Computed values

When TiSnVS6 (space group P-31c) is calculated with rev-vdW-DF2, the largest atomic spin magnetic moment is 0.287 μ_B. We ran HSE12 on IrCo3N (space group Pm-3m) and found that its largest atomic spin magnetic moment is 2.056 μ_B. We ran PBEsol+U+SOC on TiScNa2S4 (space group P2/m) and found that its largest atomic spin magnetic moment is 0.833 μ_B and its maximum absolute m_orb over all atomic sites is 0.132 μ_B. We ran HSE06 hybrid DFT on Nb2CoLaO7Br (space group P4/mmm) and found that its largest atomic spin magnetic moment is 2.698 μ_B. We ran MS2 on CrLiCs2H6 (space group P-3m1) (lattice fixed to that of Rb2LiCrH6) and found that its largest atomic spin magnetic moment is 2.655 μ_B. We ran HSEsol on infinite-layer nickelate NiGdO2 (at 12 GPa) and found that its largest atomic spin magnetic moment is 6.976 μ_B. When FeLa2MgO6 (space group C2/m) (at 2 GPa) is calculated with MS-B86bl, the largest atomic spin magnetic moment is 1.709 μ_B. We ran HSE06 hybrid DFT on orthorhombic yttrium chromite (+1.6% axial strain in the [100] direction) (remark: not the ground state) and found that its largest atomic spin magnetic moment is 2.842 μ_B. Experimentally, unstrained YCrO3 (Pnma) has an ordered moment of 2.96 μB (for Cr, 4.2 K). When SnCdCu2O4 (space group C2) is calculated with TASK, the largest atomic spin magnetic moment is 0.587 μ_B. When Li4NiBiO6 (space group C2/c) is calculated with r2SCAN meta-GGA, the largest atomic spin magnetic moment is 0.890 μ_B. We ran BEEF-vdW on HfVPtS6 (space group Cm) and found that its largest atomic spin magnetic moment is 1.108 μ_B. When C16H28CuN2O2 (space group C2/c) (under biaxial strain of -1.5% in the (100) plane) is calculated with vdW-DF-cx, the largest atomic spin magnetic moment is 0.496 μ_B. When MoZrHfO6 (space group Cm) is calculated with HSE06 hybrid DFT, the largest atomic spin magnetic moment is 1.797 μ_B. When HCoOCl (space group P63mc) (↑↓↑↓ spin order) is calculated with PBEsol+SOC, the largest atomic spin magnetic moment is 2.541 μ_B, the maximum absolute m_orb over all atomic sites is 0.147 μ_B and the E − E(parallel-spin start) is -7.465 meV per Co atom. When Cr2LuBaO6 (space group P1) is calculated with PBE+U, the largest atomic spin magnetic moment is 2.880 μ_B. We ran SCAN0 on NiCsO2 (space group Cmcm) (ferromagnetic order) and found that its largest atomic spin magnetic moment is 0.520 μ_B. We ran PBEsol+SOC on MnMgO3 (space group Cmcm) (remark: not the ground state) and found that its largest atomic spin magnetic moment is 2.514 μ_B and its maximum absolute m_orb over all atomic sites is 0.034 μ_B. As measured, MnMgO3 (R-3) has an ordered moment of 2.527 μB (for Mn, 3 K, powder neutron diffraction). When Cr2O3 (chromic oxide) (space group Immm) (120-degree spiral spin configuration) is calculated with r2SCAN meta-GGA, the largest atomic spin magnetic moment is 2.383 μ_B and the ΔE relative to the FM-initialised state is -32.32 meV per Cr atom. As measured, Cr2O3 (R-3c) has an ordered moment of 2.76 μB (for Cr, extrapolated to 0 K). We ran GGA-PBEsol on WMnRaO6 (space group P312) (at 6 GPa) and found that its largest atomic spin magnetic moment is 2.681 μ_B. When MnSrSb2 (space group P4/nmm) (under biaxial strain of +1.5% in the (001) plane) is calculated with TPSS, the largest atomic spin magnetic moment is 3.847 μ_B. Experiment gives unstrained MnSrSb2 (orthorhombic Pnma) an ordered moment of 3.8 μB (for Mn, neutron diffraction). We ran HSE06+D3(BJ) on ordered TiBr2.5Cl0.5 (space group Amm2) (lattice fixed to that of Zr2Br5Cl) and found that its largest atomic spin magnetic moment is 0.872 μ_B. When V2TaHfO6 (space group R3) (at 10 GPa) is calculated with HSE06 hybrid DFT, the largest atomic spin magnetic moment is 2.450 μ_B. We ran HSE06 hybrid DFT on NiV2S4 (space group C2/m) (on the lattice of NiAl2S4) (remark: doubtful) and found that its largest atomic spin magnetic moment is 1.634 μ_B. We ran LDA+U on Ba2MnMoO6 (space group Fm-3m) (remark: doubtful: the result may owe much to the strain of another method's geometry) and found that its largest atomic spin magnetic moment is 4.274 μ_B. In experiments on it, the ordered moment is 3.87 μB (for Mn, 1.5 K, neutron powder diffraction). We ran vdW-DF2 on UNBr (uranium nitride bromide) (space group P4/nmm) and found that its largest atomic spin magnetic moment is 1.984 μ_B. We ran HSE06 hybrid DFT on CuCaO2 (space group Pmmn) and found that its largest atomic spin magnetic moment is 0.711 μ_B. When CuCaO2 (P4/mmm) is measured, the ordered moment is 0.51 μB (for Cu). When CsVAs2O7 (space group C2) (+1.5% biaxial strain in the (010) plane) is calculated with vdW-DF-cx, the largest atomic spin magnetic moment is 1.804 μ_B. When Pd6Gd3Sb5 (space group Pmmn) is calculated with PBE+U, the largest atomic spin magnetic moment is 6.940 μ_B. We ran TASK on FeI3 (space group R-3) and found that its largest atomic spin magnetic moment is 3.926 μ_B. We ran WC on PtCo2 (space group Cmcm) (two-up, two-down spin sequence) and found that its largest atomic spin magnetic moment is 1.591 μ_B and its E − E(parallel-spin start) is 170.5 meV per Co atom. When FeOF (space group P41212) is calculated with r2SCAN meta-GGA (remark: not the ground state), the largest atomic spin magnetic moment is 4.044 μ_B. Measurements on FeOF (tetragonal, P42/mnm) find an ordered moment of 4.8 μB (for Fe, neutron diffraction). When AuUP2 (space group I4/mmm) is calculated with DFT-LDA (remark: doubtful), the largest atomic spin magnetic moment is 0.000 μ_B.